First-principles data

Calculations on a 2D sheet of Bi3Sb3Se2STe6 (uniaxial strain of +4.5% in the sheet plane, transverse to the shortest primitive vector) with HSE06 yield a theoretical smallest direct gap of 1.335 eV.
With LDA+SOC, we obtain for Al4P3As [P-4m2, tetragonal] (+0.75% biaxial strain parallel to (001)) a theoretical smallest direct gap of 1.334 eV.
Calculations on hexagonal lithium iodide (-2.25% biaxial strain parallel to (0001)) with PBE+D3 yield a theoretical smallest direct gap of 4.489 eV. In experiments on LiI (P63mc), the optical gap is 6.12 eV (film, exciton spectrum).
With PBE0, we obtain for GeSi2 [C2/m] (+3.6% uniaxial strain along [100]) a theoretical smallest direct gap of 2.117 eV.
Calculations on MgZnO2 [P3m1, trigonal] (+1% biaxial strain parallel to (11-20)) with HSE06@PBE yield a theoretical smallest direct gap of 3.504 eV. In the lab, MgZnO2 (alloy, P63mc) shows a band gap of 4.5 eV (film).
With HSE06@PBE, we obtain for Li2PbO3 [Cmc21] (on the lattice of Li2GeO3) a theoretical smallest direct gap of 2.368 eV.
Calculations on NaBaCeAsO6 [F-43m, cubic] ((001) plane strained biaxially by -4.5%, remaining dimensions unchanged) with HSE06 yield a theoretical smallest direct gap of 4.350 eV.
With HSE06@PBE, we obtain for ZnSn3O4 [P4mm, tetragonal] (at p = 2 GPa) a theoretical smallest direct gap of 2.290 eV.